{"formula": "WC", "sg": "P6₃mc", "experiment": "WC (P-6m2): shear modulus = 262 GPa (298 K); WC (phase not stated): Young's modulus = 697 GPa (ceramic, hot-pressed, W2C second phase present, pulse-echo ultrasound)", "xc": "PET-MAD-S 1.6 (machine-learned potential)", "G_Hill [GPa]": 36.74, "VRH Young's modulus [GPa]": 105.3, "stiffness matrix element C11 [GPa]": 287.7, "stiffness matrix element C12 [GPa]": 200.3, "stiffness matrix element C13 [GPa]": 243.8, "stiffness matrix element C33 [GPa]": 541.8}
{"formula": "Ba₈As₄OH₂", "sg": "I4/mmm", "xc": "MACE-MPA-0 (machine-learned potential)", "incompressibility [GPa]": 34}
{"formula": "ordered AlP₀.₅As₀.₅", "sg": "R3m", "case": "+2% biaxial strain in the (0001) plane", "xc": "DFT-PBEsol", "static k value": 11.3}
{"formula": "InCo₂As", "sg": "P2₁", "xc": "DFT-r2SCAN", "calculated band gap [eV]": 0.00}
{"formula": "Sb₂SC", "sg": "P6₃/mmc", "xc": "MACE-MPA-0 (machine-learned potential)", "heat of formation [eV atom⁻¹]": 0.74}
{"formula": "YNiC2", "sg": "Amm2", "case": "-1% biaxial strain in the (001) plane", "experiment": "YNiC2 (Amm2): a = 3.572, b = 4.507, c = 6.032 Å (single crystal, 320 K, single-crystal X-ray diffraction, on the paper's own axes)", "xc": "DFT-r2SCAN", "lattice parameter along the a axis [angstrom]": 3.573, "b [angstrom]": 4.445, "c [angstrom]": 6.028, "density [g/cm3]": 5.954, "average nearest-neighbor distance [angstrom]": 1.823, "minimum first-shell distance around Ni [angstrom]": 1.925}
{"formula": "GaScO₃", "sg": "R3c", "xc": "DFT-PBE", "calculated lowest direct bandgap [eV]": 3.604}
{"formula": "NbAsO₅", "sg": "P4/nmm", "case": "+1% uniaxial strain along [110]", "xc": "DFT-PBE", "average electron effective mass [m_e]": 0.49}
{"formula": "SnAsSe₃", "case": "two-dimensional (2D) nanosheet, +2.4% uniaxial strain in its plane, at right angles to a shortest lattice vector", "xc": "HSE03", "ionization potential (IP) [eV]": 5.41}
{"formula": "Zn₃CdSSe₃", "sg": "R3m", "case": "+2% uniaxial strain along [1-100], other dimensions held", "xc": "PBE0@PBE", "calculated lowest direct bandgap [eV]": 2.699}
{"formula": "AlGaScN₃", "sg": "P3m1", "xc": "DFT-HSE06", "calculated lowest direct bandgap [eV]": 3.801}
{"formula": "Sb₂S₃", "case": "two-dimensional (2D) nanosheet", "xc": "DFT-PBEsol", "ionization potential (IP) [eV]": 5.37}